First-principles data

1. PtAs2 (P-3m1), started as P31m: PBE+D3(BJ) incompressibility 101 GPa; vs experiment: PtAs2 (Pa-3): bulk modulus = 220 GPa (high-pressure equation of state)
2. As2B5P3 (R3m): GFN1-xTB (tight binding) incompressibility 160 GPa